Computed values

Within HSE06, lanthanum zinc silicide (LaZnSi) [P4/nmm] (constrained to the LaZnAl lattice) is found to have an average DOS within approximately ±0.2 eV of the Fermi level of 0.690 states/eV per atom.
intermetallic TaCo₂Al [P4/mmm] was studied in HSE06, where its incompressibility equals 224 GPa.
Within r2SCAN, L12 Pt3In [Pm-3m] (+2.25% uniaxial strain along [111]) (remark: without LO-TO splitting) is found to have a top zone-centre optical mode of 180 cm^-1.
BaScLiSSe2 [Cmcm] was studied in r2SCAN, where its V/N equals 23.5 Å³/atom.
Within PET-OMat-S (machine-learned potential), intermetallic AuInSn₂ [P4/mmm] (remark: without LO-TO splitting) is found to have a top zone-centre optical mode of 108 cm^-1.
Within PBEsol, intermetallic TiNbGaAl [Pmmm] (-2% isotropic strain within the (100) plane) is found to have a V/N of 15.5 Å³/atom.
Within r2SCAN, lutetium indium gallium nitride (LuIn₂Ga₂N₅) [Imm2] is found to have a mass density of 7.287 g/cm^3, a ⟨d_NN⟩ of 2.056 Å, an a-axis length of 3.402 Å, a b lattice parameter of 3.409 Å, a unit cell dimension c of 24.13 Å and a mean distance between the lutetium site and the 4 closest atoms of 2.164 Å.
zirconium vanadium carbide (ZrV₂C₂) [Immm] was studied in HSE06, where its incompressibility equals 201 GPa.
cubic LuH₂ was studied in r2SCAN+D3(BJ)-ATM, where its formation enthalpy equals -0.80 eV atom⁻¹. In the lab, it shows a formation enthalpy of -49.5 kcal/mol (from dissociation pressures).
Within rSCAN, MgTaRu2 [Fm-3m] is found to have a V/N of 15.1 Å³/atom.
Within SevenNet-0 (machine-learned potential), intermetallic Mg₄AuAg₂ [R3̄m] (remark: without LO-TO splitting) is found to have a top zone-centre optical mode of 237 cm^-1.
intermetallic ZrRu₄Ga₃ [P4/mmm] was studied in PBEsol (remark: without LO-TO splitting), where its top zone-centre optical mode equals 258 cm^-1.
Within TASK, yttrium gallium vanadium oxide (YGaV₂O₈) [I4̄] (remark: doubtful) is found to have an effective mass of electrons of 3.66 m_e.
Within HSE06, yttrium titanium sulfide (YTiS) [P4/nmm] is found to have a computed band gap of 0.00 eV.
Y2Ir2Cu [Immm] was studied in PBEsol, where its average DOS within approximately ±0.2 eV of the Fermi level equals 0.609 states/eV per atom, its isotropic shear modulus μ (Hill approximation) equals 42.71 GPa, its Hill Young's modulus E_H equals 116.0 GPa, its direction-averaged ω_p equals 3.920 eV, its product of resistivity and electron mean free path, averaged over directions equals 15.45 10⁻¹⁶ Ω m² and its Hill-averaged Poisson ratio equals 0.358.
V₂SiSb₃ [P4̄m2] (constrained to the Ti₂SiSb₃ lattice) was studied in r2SCAN, where its ⟨d_NN⟩ equals 2.785 Å and its mean distance between the vanadium site and the 9 closest atoms equals 2.868 Å.
Within PBEsol, ZrSiC₂ [P3m1] (pressurized to 2.5 GPa) is found to have a V/N of 13.0 Å³/atom.
intermetallic TiIr [Cmmm] (-0.75% isotropic strain within the (001) plane) was studied in GAM (remark: without LO-TO splitting), where its top zone-centre optical mode equals 317 cm^-1.
intermetallic RhIrCu₆ [P4/mmm] was studied in HISS (remark: doubtful), where its average DOS within approximately ±0.2 eV of the Fermi level equals 0.505 states/eV per atom.
Within SG4, Sn₅GeSi₃C [Cm] is found to have an average DOS within approximately ±0.2 eV of the Fermi level of 0.070 states/eV per atom.
ordered Al₀.₂₅In₀.₇₅P [P4̄3m] (under uniaxial strain of -1% in the [111] direction) was studied in MGGAC, where its computed minimum vertical band gap equals 2.335 eV. As measured, Al0.25In0.75P (alloy, P63mc) has a band gap of 2.05 eV (nanostructure, 300 K, cathodoluminescence).
SrSn2N2 [R-3m] (on the lattice of CaSn2N2) was studied in r2SCANh, where its computed band gap equals 1.56 eV.
Cd4Hg2S3Se3 [Cm] was studied in Stillinger-Weber (force field), where its Debye temperature from elastic constants equals 246.8 K.
Within PBEsol, Ga3AlP2As2 [R3m] is found to have a computed band gap of 1.08 eV.
barium yttrium silver telluride (BaYAgTe₃) [Cmcm] was studied in LDA (remark: doubtful: it includes the strain energy of another functional's geometry), where its formation enthalpy equals -1.26 eV atom⁻¹.
Within r2SCAN+SOC, intermetallic Nb₃Ru [Fm3̄m] is found to have a V/N of 16.6 Å³/atom.
Within PET-MAD-S 1.6 (machine-learned potential), In₃Na₂Br₂Cl₃ [Cm] is found to have a max. Γ phonon freq. (computed cell) of 199.0 cm^-1 and an E_mix (ref. Na₂In₃Br₅ and Na₂In₃Cl₅, both C2/m) of 3.261 meV atom⁻¹.
NiAs-type SnPt [P6₃/mmc] was studied in HISS, where its average DOS within approximately ±0.4 eV of the Fermi level equals 0.298 states/eV per atom.
Within r2SCAN, cesium silver chloride (CsAgCl₂) [P4/nmm] is found to have a formation enthalpy of -1.48 eV atom⁻¹.
intermetallic ZrRuAl₂ [F4̄3m] was studied in SCAN, where its hole conductivity effective mass (directional harmonic mean) equals 0.412 m_e.
Ag₂BaSiSe₄ [I4̄2m] was studied in PBEsol (remark: without LO-TO splitting), where its top zone-centre optical mode equals 403 cm^-1.
Within PBEsol, intermetallic Ca₂Cu [I4/mmm] is found to have an elastic constant C33 of 45.84 GPa, an elastic constant C44 of 15.13 GPa, a direction-averaged ω_p of 4.727 eV, a basal-plane Drude plasma energy ħω_p of 4.665 eV, a c-axis Drude plasma frequency of 4.848 eV and a product of resistivity and electron mean free path, averaged over directions of 12.78 10⁻¹⁶ Ω m².